Crystal & Symmetry & Theory & Average volume per atom [A^3/atom] & experiment \\
\hline
AsHg$_{4}$I & P4/nbm & r2SCAN+rVV10 & 30.2 & - \\
silver sulphide & P2$_{1}$2$_{1}$2$_{1}$ & r2SCANh & 18.4 & Ag2S (P21/c): volume 17.97 Å³/atom (diffraction) \\
LiPt & P-6m2 & DFT (r2SCAN) & 13.6 & volume 13.62 Å³/atom (diffraction) \\
La3RhAu5 & Amm2 & DFT (r2SCAN) & 24.1 & - \\